Computed values

Sc2In3YP6 in P3m1 was studied in LDA, where its volume equals 19.6 Å³/atom.

Ba3SrPo4 in Pm-3m was studied in r2SCAN, where its volume equals 45.2 Å³/atom.

Within OFR2, In3AlN2As2 in Pmm2 is found to have a volume of 19.6 Å³/atom.

Within HSE06+D3, InB3N2As2 in Pmm2 is found to have a volume of 15.5 Å³/atom.

Within optB88-vdW, MgZnGe in P6_3/mmc is found to have a volume of 19.2 Å³/atom.

RuPdGe2Si2 in R-3m was studied in PBEsol, where its volume equals 16.3 Å³/atom.

C2H8MgN2O4Se2 in P21/c (at 8 GPa) was studied in r²SCAN+D3(BJ), where its volume equals 9.6 Å³/atom.

Rb2FeF5 in P4/mmm (uniaxial strain ∥ [001]: +1.5%) was studied in PBEsol, where its volume equals 19.0 Å³/atom. Measurements on unstrained Rb2FeF5 (Pnma) find a volume of 16.48 Å³/atom (diffraction).

IrRu8 in I4/mmm was studied in HSE06, where its volume equals 13.3 Å³/atom.

Zn3SnHg2S6 in P1 (uniaxial strain ∥ [100]: -1.2%) was studied in HSE06, where its volume equals 23.7 Å³/atom.

Within PBEsol, K3ScH2F4 in C2/m is found to have a volume of 17.5 Å³/atom.

ZnGa2SnO6 in R3 (uniaxial strain ∥ [11-20]: +1%) was studied in PET-MAD-S 1.6 (machine-learned potential), where its volume equals 10.5 Å³/atom.

In2B2PSb3 in P-4m2 was studied in r2SCAN, where its volume equals 23.8 Å³/atom.

TaWSe5 in C2/c was studied in r2SCAN, where its volume equals 24.9 Å³/atom.

Within SevenNet-0 (machine-learned potential), Ca2TlGaN2 in P4mm is found to have a volume of 17.8 Å³/atom.

Within rigid-ion Morse (force field), SrZrO3 in Cmcm (at 5 GPa) is found to have a volume of 13.7 Å³/atom. As measured, SrZrO3 (Pnma) at ambient pressure has a volume of 13.79 Å³/atom (diffraction).